We ran DFT-PBEsol on a 2D slab of ZrSeTe (uniaxial strain of -0.8% in the sheet plane, transverse to the shortest primitive vector) and found that its theoretical bandgap energy is 0.00 eV.
When ScTaFe₃Pt₃ (space group P4̄m2, no. 115) ((001) biaxial strain, ε = +1%) is calculated with AM05, the magnetic moment per atom is 0.71 μB per atom.
When HfTi₂N₃ (space group P3̄m1, no. 164) is calculated with PET-MAD-S 1.6 (machine-learned potential), the minimum optical phonon frequency ω_min at the Γ point (imaginary modes negative) is 129.9 1/cm.
When NiAl₅ (space group C2/m, no. 12) (uniaxial [100] strain of -1.5%) is calculated with DFT-PBE, the density of states within about 0.2 eV of the Fermi energy is 0.367 states/eV per atom, the ΔE vs. the undeformed cell is 0.975 meV atom⁻¹ and the tension-positive uniaxial stress is -1.385 GPa.
We ran DFT (LDA) on MgZn4O5 (space group I-4m2) (-4.5% biaxial strain in the (100) plane, other dimensions held) and found that its theoretical bandgap energy is 1.03 eV. As measured, Zn0.8Mg0.2O (alloy, wurtzite, P63mc) has an optical gap of 3.75 eV (film, 300 K, nominal composition, Mg fraction 0.1725 by EDX, Tauc plot of absorption).
We ran rev-vdW-DF2 on SnGe₃Se₃Te (space group Pm, no. 6) (+1.5% uniaxial deformation along [010], cell otherwise fixed) and found that its mean distance to the closest neighbouring atom is 2.640 Å, its d_min(Te–first shell) is 2.792 Å and its longest center-to-vertex distance in the Te coordination polyhedron is 2.832 Å.
When TaMo₂ (space group I4/mmm, no. 139) is calculated with DFT-PBE, the volume is 16.5 Å^3/atom.
We ran DFT-r2SCAN on Ba2LaNbO6 (space group C2/m) (-0.75% biaxial strain in the (010) plane) and found that its volume is 16.0 Å^3/atom. In the lab, unstrained Ba2LaNbO6 (C2/m) shows a volume of 16.10 Å³/atom (diffraction).
We ran DFT-PBE on Ga3PAs2 (space group I-4m2) (on the lattice of In3PAs2) and found that its theoretical bandgap energy is 0.00 eV.
We ran PBE+SOC on AgInAu₂Sn (space group P3m1, no. 156) and found that its density of states within about 0.2 eV of the Fermi energy is 0.353 states/eV per atom.
When In₂GaAlS₆ (space group P6̄m2, no. 187) is calculated with PBEsol+D3(BJ)-ATM, the elastic stiffness constant C13 is 51.68 GPa, the elastic stiffness constant C33 is 162.9 GPa, the elastic stiffness constant C44 is 41.82 GPa, the Poisson's ratio νH in the Hill approximation is 0.346, the vL (polycrystal) is 5.489 km s⁻¹ and the vt (polycrystal) is 2.663 km s⁻¹.
We ran SevenNet-0 (machine-learned potential) on IrRhCo2 (space group R-3m) and found that its K0 is 249 GPa.
We ran rSCAN on Ta₂WGe₆ (space group C222, no. 21) and found that its density of states within about 0.2 eV of the Fermi energy is 0.273 states/eV per atom.
We ran DFT-HSE06 on YScGa4N6 (space group Cm) and found that its theoretical Eg^dir is 3.793 eV.
When VSnS4 (space group P3m1) (-1.5% biaxial strain in the (0001) plane) is calculated with LDA+U, the magnetic moment per atom is 0.17 μB per atom.
We ran HSE06@PBE on ordered Mg₀.₅Zn₀.₅O (space group P3m1, no. 156) and found that its theoretical Eg^dir is 3.734 eV. Measurements on Mg0.5Zn0.5O (alloy, P63mc) find a band gap of 4.5 eV (film).
We ran PBE+U on Ba₃Co₂MoO₉ (space group P6₃/mmc, no. 194) and found that its enthalpy of formation is -2.37 eV/atom.
When SnTe (space group R3m) is calculated with r²SCAN+rVV10, the minimum optical phonon frequency ω_min at the Γ point (imaginary modes negative) is 45.22 1/cm.
When RbAu₂Br₃ (space group Cmcm, no. 63) is calculated with PET-OMAD-S (machine-learned potential) (remark: without LO-TO splitting), the highest phonon wavenumber at q = 0 (without LO–TO splitting) is 208 1/cm.
When Hf₂Ti₃NbN₆ (space group Cm, no. 8) is calculated with DFT-r2SCAN, the density of states within about 0.4 eV of the Fermi energy is 0.364 states/eV per atom.
When LiAlPb₂O₆ (space group Pmm2, no. 25) is calculated with DFT-PBE, the mass per unit volume is 6.435 g/cm^3, the mean distance to the closest neighbouring atom is 2.035 Å, the lattice constant a is 3.368 Å, the lattice parameter b is 10.13 Å, the unit-cell parameter c is 4.117 Å and the Pb-site bond length averaged over the 5 nearest neighbours is 2.172 Å.
When FeNi₂Se₄ (space group Fd3̄m, no. 227) is calculated with WC (remark: doubtful: it includes the strain energy of another functional's geometry), the enthalpy of formation is -0.30 eV/atom.
When a 2D slab of thallium(I) iodide is calculated with DFT-PBE, the ionisation energy is 5.06 eV.
When ordered Mo₀.₃₇₅W₀.₆₂₅N (space group C2/m, no. 12) (uniaxial [001] strain of -2.4%) is calculated with MACE-MPA-0 (machine-learned potential), the volume is 9.8 Å^3/atom.
When HfTi2NiSi4 (space group Pm) (-3% biaxial strain in the (010) plane) is calculated with PET-OMat-S (machine-learned potential), the ΔE vs. the undeformed cell is 20.00 meV atom⁻¹ and the avg. in-plane stress (+ = tension) is -7.609 GPa.
When a 2D slab of PtSSe (ε_biax = +3% in plane) is calculated with DFT-PBE, the ionisation energy is 5.86 eV.
We ran PBEsol+D3(BJ)-ATM on B1 magnesium sulphide (under 5 GPa pressure) (remark: without LO-TO splitting) and found that its highest phonon wavenumber at q = 0 (without LO–TO splitting) is 301 1/cm. In experiments on MgS (Fm-3m) at ambient pressure, the highest zone-centre phonon is 240 cm⁻¹ (infrared spectroscopy).
When Cu₂InAlO₄ (space group P3̄m1, no. 164) is calculated with DFT-PBE, the K0 is 138 GPa.
When MoReS₂Se₂ (space group P6̄m2, no. 187) is calculated with PBE+D3(BJ), the density of states within about 0.2 eV of the Fermi energy is 0.385 states/eV per atom.
We ran DFT-PBEsol on a 2D slab of BiSbI₆ (ε_biax = +0.8% in plane) and found that its EA is 3.96 eV.
When Li₃PS₂Se₂ (space group Fmm2, no. 42) (uniaxial [001] strain of -1.5%) is calculated with rSCAN, the directional harmonic mean hole mass ⟨1/mh*⟩⁻¹ is 1.345 m₀.
We ran PBE+U on RhCo₃O₆ (space group Pc, no. 7) and found that its volume is 10.1 Å^3/atom.